Within HSE06+D3, C6H11NO2 in Pna21, #33 (under 4 GPa pressure) (remark: doubtful: the cell isn't fully relaxed) is found to have a theoretical E_g of 6.47 eV.
Sn2Cu2Rb3Cs in Pm, #6 ((010) in-plane biaxial strain of -0.5%) was studied in PBEsol, where its V/N equals 38.0 Å³/atom.
Ge2H2Cl4 in P21/c, #14 was studied in PBEsol+D3, where its direction-averaged hole mass m_h (harmonic mean) equals 1.652 m0.
Al5Ru2Ti in Cm, #8 was studied in r²SCAN+rVV10, where its V/N equals 14.8 Å³/atom.
Within WC, Cu2NbTi3 in P4/mmm, #123 is found to have a D(E) averaged from about 0.2 eV below to about 0.2 eV above E_F of 1.461 states/eV per atom.
Within HSE06+D3, InSbTe3 in Cmc21, #36 is found to have a V/N of 32.4 Å³/atom.
CO2 in P42/mnm (at 0.5 GPa) was studied in LDA, where its V/N equals 12.0 Å³/atom. In the lab, CO2 (Pa-3) at ambient pressure shows a volume of 14.82 Å³/atom (150 K, diffraction).
Within PBEsol, AlIrTiCa in F-43m, #216 is found to have a polycrystalline shear modulus in the Voigt-Reuss-Hill approximation of 51.23 GPa, a Young's modulus (Voigt–Reuss–Hill average) of 136.0 GPa, an elastic constant C11 of 195.4 GPa, an elastic constant C12 of 99.75 GPa and an elastic constant C44 of 53.64 GPa.